Computed values

## SnPb2S2Se (space group P-3m1)
HISS results
remark: doubtful
hole mass (harmonic mean over directions): 0.108 m_e

## CsC2N5 (space group C2/c), (001) surface plane, 6.0 Å thin film
DFT (r2SCAN) results
surface energy: 0.1 J/m2

## SnZnCu2SeTe3 (space group Cm), (010) surface plane, 12.7 Å thin film
r2SCAN+D3(BJ)-ATM results
electron affinity: 4.3 eV

## Ni3Co2As2, film with its surfaces parallel to the (010) planes, about 11 Å thick, orientation given in the ordered crystal's axes, with iron in place of the outermost cobalt
N12 results
work function: 3.7 eV

## K2TeBr4I2 (space group C2/m)
hybrid DFT (HSE06) results
formation energy: -1.1 eV/atom

## Co2Ta (space group Fd-3m), point defect Re_Ta, substituted fraction x = 1/8
DFT (LDA) results
density of states within about 0.4 eV of the Fermi level: 1.466 states/eV per atom
largest spin moment on one atom: 0.001 μB

## HfZn2O4 (space group Pbam), (010) surface plane, 9.6 Å thin film
hybrid DFT (HSE06) results
share of 589 nm light that the free film absorbs: 0.000 %
share of 193 nm light that the free film absorbs: 5.189 %

## α-Fe2O3 (space group R-3c), (11-20) surface plane, 4.7 Å thin film
hybrid DFT (HSE06) results
ionization potential: 6.2 eV
measured: Fe2O3 (hematite (alpha, corundum type), R-3c): ionisation energy 6.6 eV (film, photoelectron spectroscopy)